Simulation summary

PBE+D3(BJ) run on orthorhombic Sn3PbO4 in Amm2, orthorhombic finished: a-axis length = 3.942 Å, lattice parameter b = 7.625 Å, c-axis lattice parameter = 9.644 Å, density = 7.188 g/cc, mean distance to the closest neighbouring atom = 2.226 Å, mean spacing of neighbouring layers = 4.822 Å
DFT (PBEsol) run on Cu3Sn in P63/mmc, (0001) surface, 8.6 Å film finished: average DOS within approximately ±0.2 eV of the Fermi level = 0.283 states/eV per atom
HSE06@PBE run on tetragonal ZnYAsO(100) surface in P4/nmm, tetragonal, 5.9 Å thick film finished: calculated minimum direct energy gap = 0.981 eV; vs experimental value: bulk ZnYAsO (P4/nmm): band gap 1.9 eV (optical)
AM05 run on orthorhombic TiSnBa2O6 in Amm2, orthorhombic, neutral antisite Ti on the Ba sublattice, 30-atom host supercell (remark: doubtful: the moment doesn't fit the electron count, so bands are partly filled on this k-mesh) finished: net μ_spin per cell = 1.387 μ_B, maximum local spin moment = 0.847 μ_B
DFT (PBEsol) run on LaFe2AsN in Cmcm, (100) surface, 3.8 Å film (remark: doubtful) finished: E_vac − EF = 3.5 eV
DFT (PBEsol) run on monoclinic PdPtSe2S2 in P21/c, monoclinic finished: formation enthalpy = -0.3 eV per atom
PBEsol+D3(BJ) run on P-AuBr, nanosheet, 4L finished: electron affinity (EA) = 3.7 eV
PET-OMAD-S (machine-learned potential) run on monoclinic Hf3S2Se2Te2 in C2/m, monoclinic, nanosheet, 1L nanosheet (remark: doubtful: it includes the strain energy of another functional's geometry) finished: formation enthalpy = -1.2 eV per atom